First-principles data

1. Mn2GeTaSe6 (R-3m, #166): r2SCAN+rVV10 energy of formation -0.58 eV per atom
2. HfTaN3 (Cmcm): B3LYP net moment 0.00 μB per atom
3. ZrV2O6 (Pbcn, #60): r2SCAN+U (remark: the magnetic order is undecided) largest atomic moment 0.80 μB, magnetisation 0.25 T, lead of parallel spins over the best other order 1 meV per magnetic atom
4. Mn2Zn3Sb4 (P-3m1, #164): r2SCAN+rVV10 net moment 0.82 μB per atom
5. rock-salt HfN (Fm-3m): HSE06 bulk modulus in HSE06 288 GPa, shear modulus in HSE06 170 GPa, Young's modulus in HSE06 426 GPa [expt.: bulk modulus = 260 GPa, shear modulus = 141 GPa (isotropic average), Young's modulus = 420 GPa (ceramic, 298 K, stoichiometric, porosity unknown)]
6. GeTcO4 (I4_1md, #109): HSE06 energy of formation -1.62 eV per atom
7. ZrSi2N4 (Cc, #9): r2SCAN energy of formation -1.33 eV per atom
8. WReCo2 (Amm2): r2SCAN shear modulus 71 GPa, Young's modulus 195 GPa
9. BiAuSc2O6 (C2/m, #12): r2SCAN+rVV10 volume 13.1 Å³ per atom
10. MgRu2O5 (P2_1/c, #14): r2SCAN volume 10.2 Å³ per atom
11. InNbTe3 (P4/nmm, #129): r2SCAN+rVV10 (remark: the magnetic order is undecided) net moment 0.00 μB per atom
12. Ba2NiPdO5 (P4/nmm, #129): r2SCAN+U energy of formation -1.75 eV per atom